Computed values

crystal, space group, system, functional, remark, result, measured
zinc metastannate, C2/m, uniaxial [001] strain of +3%, PW91, -, E_strained − E_unstrained 3.374 meV per atom; tension-positive uniaxial stress 2.791 GPa, -
bismuth telluride, -, nanosheet, revPBE, -, ionization energy 5.3 eV, -
GeSiO₄, C2, under biaxial strain of +0.75% in the (001) plane, HSE06@PBE, -, calculated minimum direct band gap 6.096 eV, -
yttrium orthoaluminate, R3m, with the lattice vectors of ScAlO₃, PBEsol, -, hole conductivity effective mass (directional harmonic mean) 0.812 m0, -
TaNbMoP₃, P3m1, under biaxial strain of -1% in the (0001) plane, PBE, -, mean density of states in a window of roughly ±0.2 eV centred on EF 0.385 states/eV per atom, -
tetragonal perovskite PTO, -, under biaxial strain of -2.4% in the (001) plane, PBEsol, -, out-of-plane strain ε⊥ for the (001) orientation 8.543 %, -
Ir₂Pt₂GeSi₃, Pm, uniaxial [100] strain of +1%, r2SCAN, -, cell volume per atom 15 Å³/atom, -
V₂MoRu, Fm3̄m, -, r2SCAN, -, lowest Γ-point phonon frequency excluding acoustic modes (imaginary reported as negative) 200.1 cm-1, -
HfCoSi₂, Pmmm, with the lattice vectors of HfTiSi₂, PBE, -, mean density of states in a window of roughly ±0.2 eV centred on EF 0.743 states/eV per atom; average band velocity magnitude at EF 3.494 10⁵ m/s; spin polarization ratio near the Fermi energy -19.12 %; maximum local spin moment 0.739 μB, -
ZrTaC2, P4/mmm, +2.25% shear strain between [001] and [110], PBEsol, -, lowest Γ-point phonon frequency excluding acoustic modes (imaginary reported as negative) 193.5 cm-1, -
Na₂Au₂TeSe, P4mm, under an applied pressure of 1 GPa, r2SCAN, without LO-TO splitting, maximum zone-center phonon frequency (no LO-TO splitting) 177 cm-1, -
CdBr2, -, sheet, PBE+D3, -, electron affinity (EA) 4.1 eV, -
Hf₃SnO₈, C2/m, -, SevenNet-l3i5 (machine-learned potential), -, cell volume per atom 13 Å³/atom, -
TaWMo₂P₄, Cm, under biaxial strain of +1% in the (100) plane, PBE, -, largest Mo–ligand distance in the first coordination shell 2.541 angstrom; out-of-plane strain ε⊥ for the (100) orientation -0.527 %, -
Ag₂GaAlS₄, Aem2, -, PBEsol, -, conduction-band effective mass 0.15 m0, -
MnFe₇, P2/m, -, MEAM (force field), -, cell volume per atom 12 Å³/atom, -
CuNi2O4, Fd-3m, -, PBEsol, -, ρ 6.178 g/cm³; average nearest-neighbor distance 1.920 angstrom; lattice constant a 8.076 angstrom; Ni-site bond length averaged over the 6 nearest neighbours 1.918 angstrom, -
HfNbC₂, P4/mmm, -, r2SCAN, -, second-order elastic constant C13 126.3 GPa; second-order elastic constant C33 586.3 GPa; second-order elastic constant C44 189.8 GPa, -
niobium, -, -, GFN1-xTB (tight binding), -, cell volume per atom 19 Å³/atom, volume 18.56 Å³/atom (diffraction)
BaAg5, P6/mmm, -, PBE, without LO-TO splitting, maximum zone-center phonon frequency (no LO-TO splitting) 161 cm-1, -
In₃GaTeSe₃, P3m1, -, PET-OMat-S+D3(BJ) (machine-learned potential), -, compression modulus 28 GPa, -
FePt2Ni5, P4/mmm, "+1.5% biaxial strain in the (001) plane, other dimensions held", LDA, -, magnetic moment per atom 0.8 Bohr magnetons per atom, -
AlBAs2, R3m, -1.5% uniaxial strain along [0001], LDA, -, lattice constant a 3.667 angstrom; c 18.22 angstrom; ρ 4.405 g/cm³; average nearest-neighbor distance 2.158 angstrom; smallest first-neighbour distance of arsenic 2.044 angstrom; largest As–ligand distance in the first coordination shell 2.421 angstrom, -
Ba₂LaTaO₆, C2/m, under biaxial strain of -1% in the (001) plane, HSE06@PBE, -, calculated minimum direct band gap 5.582 eV, -
CuInSe2, P-4m2, +1% biaxial strain in the (001) plane, PBEsol+D3, -, cell volume per atom 24 Å³/atom, unstrained CuInSe2 (I-42d): volume 24.26 Å³/atom (diffraction)
C16 Zr2Ni, I4/mcm, -4.5% uniaxial strain along [100], PBE, -, c 5.300 angstrom; ρ 7.266 g/cm³; average nearest-neighbor distance 2.687 angstrom; smallest first-neighbour distance of zirconium 2.705 angstrom; largest Zr–ligand distance in the first coordination shell 3.516 angstrom; mean transverse normal strain 2.114 %, "unstrained Zr2Ni (I4/mcm): density 7.234 g/cm³ (single crystal, 293 K); unstrained Zr2Ni (I4/mcm): a = 6.477, c = 5.241 Å (diffraction)"
Ga₂TeSe, -, nanosheet, SevenNet-l3i5+D3(BJ) (machine-learned potential), -, lowest Γ-point phonon frequency excluding acoustic modes (imaginary reported as negative) 35.55 cm-1, -
hexagonal dinickel phosphide, -, uniaxial [0001] strain of -1.2%, r2SCAN, doubtful, E_strained − E_unstrained 0.626 meV per atom, -
B2 TiOs, Pm-3m, -, rSCAN, -, cell volume per atom 15 Å³/atom, volume 14.47 Å³/atom (diffraction)
hcp terbium, -, -, LDA, -, mean density of states in a window of roughly ±0.2 eV centred on EF 8.217 states/eV per atom; spin polarization ratio near the Fermi energy -80.86 %; maximum local spin moment 5.836 μB, "ordered moment 9.5 μB (hcp, for Tb, neutron diffraction)"
TaVN₂, Pmm2, -, r2SCAN, doubtful, mean density of states in a window of roughly ±0.2 eV centred on EF 0.071 states/eV per atom, -
Be2Si, Fm-3m, -, rSCAN, -, mean density of states in a window of roughly ±0.2 eV centred on EF 0.112 states/eV per atom, -